1. Re3B (Cmcm), +2% uniaxial strain along [010]: PBE atomic volume 12.6 A^3/atom [experiment: unstrained Re3B (Cmcm): volume 12.21 Å³/atom (diffraction)]
2. NbRu (R-3m): PBE+SOC atomic volume 16.1 A^3/atom [experiment: NbRu (P4/mmm): volume 15.21 Å³/atom (diffraction)]
3. PbCdSe2 (R3m): SevenNet-l3i5 (machine-learned potential) atomic volume 34.9 A^3/atom
4. La2PbHfO6 (R-3), at 4 GPa: PBE atomic volume 15.9 A^3/atom